DFT results

Formula, Symmetry, lab value, Method, Calculated band gap [eV]
rhombohedral elemental bismuth, -, "smallest direct gap 0.01 eV (semimetal, gap at L point, approximate)", hybrid DFT (HSE06), 0.00
LaMoN₃, No. 57, -, DFT (r2SCAN), 1.47
Cd₃Sb₂, No. 137, -, r²SCAN+rVV10, 0.00
CsCu₅Se₃, No. 51, band gap 1.4 eV (optical absorption), hybrid DFT (HSE06), 1.03
delta-GaSe, P63mc, "GaSe (P63mc): band gap 3.0 eV (film, 2 layers, 77 K, scanning tunnelling spectroscopy)", r²SCAN+D3, 1.48
Pd₃S₄Cl₂, No. 2, -, hybrid DFT (HSE06), 1.34
BiAuS₂, No. 152, -, r²SCAN+rVV10, 0.88
LuBiSeS₂, No. 160, -, optB86b-vdW, 1.13